DFT results

Within r2SCAN meta-GGA, trigonal HfC (P-3m1, trigonal) is found to have a volume of 12.7 Å³ per atom.

K2S2O7 (C2/c) was studied in r²SCAN+rVV10, where its volume equals 14.4 Å³ per atom. Experimentally, it has a volume of 14.95 Å³/atom (diffraction).

Within HSEsol, cubic LaOBr (P2_13, cubic) is found to have a volume of 22.0 Å³ per atom. Experiment gives LaOBr (P4/nmm) a volume of 21.31 Å³/atom (diffraction).

tetragonal Zn3OsHo4 (P4/mmm, tetragonal) was studied in r2SCAN meta-GGA, where its volume equals 21.2 Å³ per atom.

Within DFT (PBE), Ca2LuSbO6 (P21/c) is found to have a volume of 13.2 Å³ per atom.

monoclinic RhNiLa2O6 (C2/m, monoclinic) was studied in r²SCAN+U, where its volume equals 12.2 Å³ per atom.

Within HSE06 hybrid DFT, LiBePO4 (I-4) is found to have a volume of 9.9 Å³ per atom.

rhombohedral RhZnF6 (R-3, rhombohedral) was studied in r2SCAN meta-GGA, where its volume equals 12.2 Å³ per atom.

orthorhombic Re2GdSiC (Cmcm, orthorhombic) was studied in r2SCAN meta-GGA, where its volume equals 15.6 Å³ per atom.

hexagonal HfO (P-62m, hexagonal) was studied in r2SCAN meta-GGA, where its volume equals 12.4 Å³ per atom.

Within r2SCAN meta-GGA, hexagonal Be3CoB2 (P6/mmm, hexagonal) is found to have a volume of 7.2 Å³ per atom.

Within r2SCAN meta-GGA, tetragonal Co10FeMn4Ge5 (I4/m, tetragonal) is found to have a volume of 11.5 Å³ per atom.